At the DFT (r2SCAN) level, NaNiS4Ti (space group No. 8) (at 2.5 GPa) (remark: without LO-TO splitting) shows an ω_max(Γ) of 412 cm-1. At the DFT (PBEsol) level, C4V3Zr (space group No. 25) (remark: without LO-TO splitting) shows an ω_max(Γ) of 717 cm-1. According to r2SCAN+D3(BJ), α-As2Se3 (remark: without LO-TO splitting) has an ω_max(Γ) of 284 cm-1. According to rVV10, BiSb3SeTe5 (space group Cm) (remark: without LO-TO splitting) has an ω_max(Γ) of 157 cm-1. At the hybrid DFT (HSE06) level, ordered Sr0.5Ca0.5SbO2Cl (space group No. 38) (remark: without LO-TO splitting) shows an ω_max(Γ) of 623 cm-1. At the DFT (PBEsol) level, NaAgPtBr6 (space group P312) (remark: without LO-TO splitting) shows an ω_max(Γ) of 224 cm-1. At the DFT (r2SCAN) level, GeNiPtSi (space group No. 25) (remark: without LO-TO splitting) shows an ω_max(Γ) of 398 cm-1. At the DFT (PBEsol) level, zinc-blende ILi (space group No. 216) (remark: without LO-TO splitting) shows an ω_max(Γ) of 268 cm-1. When ILi (Fm-3m) is measured, the highest zone-centre phonon is 144 cm⁻¹ (film, far-infrared transmission). According to DFT (PBEsol), BiSb3Sc4Te4 (space group No. 107) (on the lattice of Sc4BiSb3Se4) (remark: without LO-TO splitting) has an ω_max(Γ) of 287 cm-1. At the HSE12s level, MgZnZr (space group No. 129) (+3.6% biaxial strain in the (001) plane, other dimensions held) (remark: without LO-TO splitting) shows an ω_max(Γ) of 200 cm-1. At the PET-OMAD-S (machine-learned potential) level, Cu5W (space group No. 189) (remark: without LO-TO splitting) shows an ω_max(Γ) of 231 cm-1. At the DFT (PBEsol) level, Ba2F6Pb (space group No. 71) (+1.6% biaxial strain in the (010) plane) (remark: without LO-TO splitting) shows an ω_max(Γ) of 304 cm-1.